First-principles data

rVV10 run on discandium carbide (P-3m1, no. 164), biaxially strained by -2.25% in the (0001) plane finished: volume = 17.3 Å³/atom
DFT-PBEsol run on YGe3 (I4/mmm), on the lattice of YSi3 (remark: doubtful) finished: density of states within about 0.4 eV of the Fermi level = 0.406 states/eV per atom
DFT-PBEsol run on Pb2AlTaO6 (Fm-3m) finished: hole mass (harmonic mean over directions) = 0.430 m_e, shear modulus (Hill average) = 97.83 GPa, Young's modulus (Hill average) = 250.2 GPa, elastic constant C11 = 297.8 GPa, elastic constant C12 = 133.8 GPa
DFT (LDA) run on Ru3Co2 (I4/mmm, no. 139), under uniaxial strain of -1.2% in the [001] direction finished: computed band gap = 0.00 eV
DFT-r2SCAN run on MnZnGa4O8 (F-43m, no. 216), biaxially strained by +2% in the (111) plane finished: volume = 10.9 Å³/atom
mBEEF run on Sc5HfN5 (C2/m), at 3 GPa finished: density of states within about 0.4 eV of the Fermi level = 0.279 states/eV per atom
DFT-PBEsol run on Y2BiC2 (I4/mmm) finished: density of states within about 0.2 eV of the Fermi level = 0.307 states/eV per atom
SevenNet-l3i5+D3(BJ) (machine-learned potential) run on Y2ScGaO6 (R-3) finished: lowest optical phonon at the zone centre (negative if imaginary) = 111.6 cm⁻¹
r2SCAN+rVV10 run on niobium diphosphide (C2/m, no. 12), biaxially strained by -3% in the (010) plane finished: volume = 15.4 Å³/atom
r2SCAN0 run on ordered AlSe0.25S0.75 (Cm, no. 8) finished: computed smallest direct gap = 2.876 eV
DFT (LDA) run on In2O3 (Pbcn), +2.4% shear strain between [001] and [010] finished: energy relative to the unstrained cell = 1.283 meV/atom, shear stress = 1.403 GPa
vdW-DF3-opt2 run on CsCl-type TiRu finished: volume = 14.3 Å³/atom; vs observed: volume = 14.42 Å³/atom (diffraction)